{"formula": "Al4 Ba1", "sg": "I4/mmm", "case": "(001)-plane biaxial strain: +1.5%", "measured": "unstrained Al4 Ba1 (I4/mmm): density = 3.54 g/cm³ (X-ray density); unstrained Al4 Ba1 (body-centred tetragonal, I4/mmm): a = 4.54, c = 11.16 Å", "xc": "r2SCAN", "unit cell dimension a [Å]": 4.628, "c [Å]": 11.23, "density ρ [g/cc]": 3.386, "average nearest-neighbour interatomic distance [Å]": 2.881, "shortest Ba–neighbor distance in the first coordination shell [Å]": 3.539, "largest Ba–ligand distance in the first coordination shell [Å]": 3.639}
{"formula": "B20-type manganese monogermanide", "case": "(111)-plane biaxial strain: -2%", "measured": "unstrained MnGe (cubic B20 (FeSi type), P213): saturation moment per atom = 1 μB (ceramic, high-field magnetisation)", "xc": "r2SCAN", "magnetization M [μ_B/atom]": 1.20}
{"formula": "C₂₀H₂₀F₆O₄PS₁₂", "sg": "P-1", "measured": "volume = 12.20 Å³/atom (293 K, diffraction)", "xc": "rVV10", "V/N [Å^3/atom]": 11.7}
{"formula": "AmO2", "sg": "Fm-3m", "xc": "r2SCAN-L", "magnetization M [μ_B/atom]": 1.67}
{"formula": "Au1 C2 Cs1", "sg": "P4₂/mmc", "xc": "r2SCAN", "density ρ [g/cc]": 4.927, "average nearest-neighbour interatomic distance [Å]": 1.980, "unit cell dimension a [Å]": 5.181, "c [Å]": 8.886}
{"formula": "Mn4 Sc1 Ti1", "sg": "P4/mmm", "xc": "SOGGA", "E_form [eV per atom]": -0.06}
{"formula": "VMo2NbO8", "sg": "P2/m", "case": "+1% biaxial strain in the (100) plane", "xc": "r2SCAN", "V/N [Å^3/atom]": 10.9}
{"formula": "C3H5N3O8", "sg": "Cmc21", "case": "-1.5% biaxial strain in the (001) plane, other dimensions held", "xc": "revPBE0", "calculated smallest valence-to-conduction band gap at the same k-point [eV]": 6.430}
{"formula": "diarsenic triselenide", "sg": "Pnma", "measured": "As2Se3 (phase not stated): electron mass = 0.36 m_e", "xc": "LDA", "effective mass of electrons [m_e]": 0.29}
{"formula": "rhenium", "sg": "P6₃/mmc", "xc": "rev-vdW-DF2+SOC", "density of electronic states g(E) within roughly 0.2 eV on either side of the Fermi level [states/eV per atom]": 0.682}
{"formula": "Ti4Mn3Fe", "sg": "I4/mmm", "case": "I4/mmm order with 42% unlike pairs", "xc": "r2SCAN", "density of electronic states g(E) within roughly 0.4 eV on either side of the Fermi level [states/eV per atom]": 1.076, "ΔE relative to the P4/mmm configuration [meV atom⁻¹]": -0.925}
{"formula": "zircon-type scandium orthovanadate", "sg": "I4₁/amd", "case": "(110)-plane biaxial strain: -1.5%", "measured": "unstrained ScVO4 (I41/amd): a = 6.78, c = 6.12 Å (diffraction), density = 3600 kg/m³", "xc": "HSE06", "unit cell dimension a [Å]": 6.800, "c [Å]": 6.018, "density ρ [g/cc]": 3.818, "average nearest-neighbour interatomic distance [Å]": 1.765, "shortest O–neighbor distance in the first coordination shell [Å]": 1.690, "largest O–ligand distance in the first coordination shell [Å]": 1.690}
{"formula": "Cu1 Te5", "sg": "Cmmm", "xc": "PET-OMat-S (machine-learned potential)", "E_form [eV per atom]": 0.04}
{"formula": "bulk Janus 2H-MoSSe", "xc": "rev-vdW-DF2", "V/N [Å^3/atom]": 18.7}
{"formula": "Au1 Bi1 Sr1", "sg": "P-6m2", "measured": "Au1 Bi1 Sr1 (P63/mmc): volume = 28.80 Å³/atom (diffraction)", "xc": "r2SCAN", "V/N [Å^3/atom]": 30.7}
{"formula": "Mg1 S2 Se1 Sn2", "sg": "I4mm", "xc": "PET-OMAD-S (machine-learned potential)", "E_form [eV per atom]": -0.72}